Q: What does PBEsol give for rhombohedral ordered Ta0.6Nb0.4C [R-3m]?
A: The unit cell dimension a is 3.144 Å, the c-axis lattice parameter is 38.50 Å, the density ρ is 11.93 g/cm³, the average nearest-neighbor distance ⟨dNN⟩ is 2.219 Å, the shortest Nb nearest-neighbour distance is 2.221 Å and the maximum first-shell Nb–neighbour separation r_max is 2.233 Å.

Q: What does PET-OMAD-S (machine-learned potential) give for orthorhombic HfSnO4 [Cmmm] (ε_[100] = -2.4%, uniaxial)?
A: The wavenumber of the lowest-lying optical phonon at the Brillouin zone centre (negative if imaginary) is 67.31 1/cm.

Task: estimate the PBE+U result for monoclinic NaCr2F7 [C2/c].
Answer: E_f -3.06 eV/atom

Q: What does SevenNet-0 (machine-learned potential) give for hexagonal LaH2F [P6/mmm] (+1.6% strain along [11-20], no Poisson relaxation)?
A: The strain-induced change in total energy is 1.596 meV/atom and the uniaxial normal stress (compression negative) is 1.824 GPa.

Q: What does MS2 give for trigonal HfSSe [P3m1]?
A: The calculated minimum vertical band gap is 1.740 eV.

Q: What does PBE give for tetragonal Ta2VO6 [P4_2/mnm]?
A: The E_f is -2.65 eV/atom.

Task: estimate the PBEsol result for Mn3Ni3Sn2 [Amm2] (-1.2% biaxial strain in the (001) plane).
Answer: mean atomic volume 12.9 A^3/atom

Task: estimate the PBEsol result for Mg2SiGeN4 [Pc].
Answer: shortest Mg nearest-neighbour distance 2.061 Å and maximum first-shell Mg–neighbour separation r_max 2.114 Å

Task: estimate the PET-MAD-S 1.6 (machine-learned potential) result for orthorhombic ordered W0.5Mo0.5N [Pmm2].
Answer: bulk modulus B0 310 GPa

Task: estimate the r²SCAN result for ZrTiO4 [P21/m] (at 6 GPa) (remark: doubtful: the cell's symmetry or starting geometry may have kept it from a lower structure).
Answer: me* 1.14 m₀

Q: What does PBE give for monoclinic LaScSi2O7 [C2] ((010) in-plane biaxial strain of +1.6%)?
A: The me* is 2.62 m₀.

Q: What does PET-OMat-S (machine-learned potential) give for TiSnS2Se2 [Cm]?
A: The bulk modulus B0 is 34 GPa.

Q: What does PBE+D3 give for rutile zinc fluoride [P4_2/mnm] (ε_[001] = -3%, uniaxial) (remark: doubtful)?
A: The orientationally averaged effective hole mass (harmonic average) is 2.996 m₀.

Q: What does PBE give for cubic SrFeZrTiO6 [F-43m] (same cell size and shape as SrCaZrTiO6)?
A: The average nearest-neighbor distance ⟨dNN⟩ is 2.148 Å and the avg. NN distance at the Fe site (12 neighbors) is 2.853 Å.

Q: What does LDA give for trigonal TiWS3Se [P3m1] (remark: doubtful)?
A: The N(E) within ~0.2 eV of EF is 0.277 states/eV per atom.

Task: estimate the LAK result for tetragonal ordered SrHf0.5Zr0.5O3 [P4/mmm].
Answer: me* 0.53 m₀

Q: What does PBEsol give for body-centered cubic gold?
A: The N(E) within ~0.2 eV of EF is 0.284 states/eV per atom, the average electron speed at the Fermi level is 13.89 10⁵ m/s, the elastic stiffness constant C11 is 172.9 GPa, the elastic stiffness constant C12 is 183.7 GPa and the elastic stiffness constant C44 is 78.68 GPa.

Task: estimate the MACE-MPA-0 (machine-learned potential) result for tetragonal Cu6PbSb [P4/mmm].
Answer: Hill shear modulus 23.55 GPa, Young's modulus (Voigt–Reuss–Hill average) 65.17 GPa, elastic stiffness constant C11 129.7 GPa, elastic stiffness constant C12 75.58 GPa, elastic stiffness constant C13 75.52 GPa and elastic stiffness constant C33 128.3 GPa

Q: What does r²SCAN give for monoclinic KCoGe3O8 [C2]?
A: The maximum spin magnetic moment on a single atom is 3.000 μ_B.

Q: What does r²SCAN give for cubic Ni3Si (trinickel silicide) [Pm-3m] (same cell size and shape as Ni3Ge) (remark: doubtful)?
A: The N(E) within ~0.2 eV of EF is 0.485 states/eV per atom and the spin polarisation near the Fermi level is -23.90 %.

Q: What does PBE give for trigonal LaYO3 (lanthanum yttrium oxide) [P3m1] ((10-10) in-plane biaxial strain of +1.5%)?
A: The me* is 1.04 m₀.

Q: What does HSE06 give for cubic ordered In0.75Ga0.25P [P-43m]?
A: The calculated minimum vertical band gap is 1.468 eV.
In the lab, In0.75Ga0.25P (P63mc) shows a band gap of 1.6 eV (nanostructure, 10 K, photoluminescence assigned to band-to-band emission).

Q: What does PBE give for MgZnTe2 [P3m1]?
A: The me* is 0.12 m₀.

Q: What does r²SCAN give for hexagonal ordered KCd0.5Zn0.5Sb [P-6m2]?
A: The E_f is -0.49 eV/atom.